MS-B86bl gives spinel GeNi$_{2}$O$_{4}$ (at p = 16 GPa) a mean atomic volume of 9 A^3/atom.

LAK predicts that NbW$_{2}$ (Cmme) has a mean atomic volume of 17 A^3/atom.

B3LYP predicts that shirokshinite (F$_{2}$KMg$_{2}$NaO$_{10}$Si$_{4}$) has a mean atomic volume of 13 A^3/atom. Experimentally, it has a volume of 12.02 Å³/atom (diffraction).

PBEsol gives HfTa (Fd$\bar{3}$m) a mean atomic volume of 19 A^3/atom.